First-principles data

| Compound | Symmetry | System | Functional | Remark | V/N [Å3/atom] | observed |
|---|---|---|---|---|---|---|
| tetragonal PbTiO3 | P4mm | - | PBEsol | - | 12.7 | volume 12.68 Å³/atom (298 K, diffraction) |
| BaCaTi2O6 | P4/mmm | +4.5% biaxial strain in the (110) plane | PBE | - | 13.2 | - |
| monoclinic ZrO2 | P21/c | - | r2SCAN+D3(BJ)-ATM | - | 11.7 | volume 11.70 Å³/atom (diffraction) |
| AgCu2In | F-43m | - | PBE | - | 16.0 | - |
| Cr6IrPd | #187 | - | SevenNet-l3i5 (machine-learned potential) | - | 12.6 | - |
| anatase-type stannic oxide | #141 | -2% uniaxial strain parallel to [110] | PET-OMat-S (machine-learned potential) | - | 14.1 | unstrained SnO2 (P42/mnm): volume 11.91 Å³/atom (diffraction) |
| Na4Mn4PAs3 | #99 | +1.6% isotropic strain within the (100) plane | SevenNet-l3i5 (machine-learned potential) | - | 19.0 | - |
| Ge2CoZnS4 | #123 | - | PBEsol | - | 21.7 | - |
| IrPdSi2 | #25 | - | PET-OMat-S (machine-learned potential) | - | 14.1 | - |
| ordered MgS0.5Se0.5 | #156 | - | PBEsol | - | 24.3 | - |
| GaAl5P3As3 | #156 | -2% isotropic strain within the (0001) plane | PBEsol+D3(BJ) | - | 20.6 | - |
| MoSSe | #164 | - | GFN1-xTB (tight binding) | doubtful: it relaxed to a cell whose proportions differ from the given one's by over 8% | 19.1 | - |
| TaNbN2 | Imm2 | - | PBE | - | 10.9 | - |
| LiSrLaZr3O9 | #156 | - | PBE | - | 14.5 | - |
| AgP2 | P21/c | -2% biaxial strain in the (001) plane | PET-MAD-S 1.6 (machine-learned potential) | - | 18.7 | unstrained AgP2 (P21/c): volume 18.76 Å³/atom (diffraction) |
| DyMn2CuAl2 | #51 | - | PBE | - | 17.1 | - |
| Mg3PAs | #67 | -2% isotropic strain within the (100) plane | PBEsol | - | 22.2 | - |
| ZrWGe4 | #3 | +1.5% isotropic strain within the (001) plane | PET-MAD-S 1.6 (machine-learned potential) | - | 16.8 | - |
| LiLaVO4 | #129 | spin-restricted | PBEsol+U | - | 11.5 | - |
| KHgAs | P63/mmc | - | LDA | - | 26.4 | volume 29.24 Å³/atom (diffraction) |
| LuAgSe2 | #19 | - | PET-OMat-S (machine-learned potential) | - | 24.2 | - |
| VIr3 | #221 | - | MACE-MPA-0 (machine-learned potential) | - | 14.2 | volume 13.83 Å³/atom (diffraction) |
| rutile-type nickel difluoride | - | - | PBE | doubtful | 11.2 | volume 11.11 Å³/atom (diffraction) |
| Fe4Co3 | #166 | - | MACE-MPA-0 (machine-learned potential) | - | 11.7 | - |